Simulation summary

Compound, Space group, Case, Theory, Result, expt.
Cs2NbSeBr5, I4mm, (100) slab, r²SCAN+rVV10, adsorption energy of whole H2 in the try's functional -0.08 eV, -
orthorhombic BaNb2O6, C2221, -, HSE06, volume 13.8 Å³ per atom, volume = 13.76 Å³/atom (diffraction)
SrY7Mo8F48, R-3, -, r²SCAN, formation energy -3.45 eV per atom, -
Pr2HoSi2, P4/mbm, (201) surface, r²SCAN, work function 3.38 eV, -
BeZnSn2As4, I-42m, -, HSE06, calculated band gap 0.82 eV, -
BaSiTeO6, P312, (11-22) slab, r²SCAN, surface energy 0.89 J/m², -
FeCo4Ni8, C2/m, -, "a learned potential, on slabs that it relaxed and DFT didn't", "mean surface energy of the equilibrium shape, from slabs that a learned potential relaxed and DFT didn't 2.60 J/m²; share of the equilibrium shape on its main form of face, from slabs that a learned potential relaxed and DFT didn't 28 %; flatness of the equilibrium shape, from slabs that a learned potential relaxed and DFT didn't 1; elongation of the equilibrium shape, from slabs that a learned potential relaxed and DFT didn't 1; sphericity of the equilibrium shape, from slabs that a learned potential relaxed and DFT didn't 0.95", -
SrPbGeO5, C2/c, -, HSE06, calculated band gap 2.82 eV, -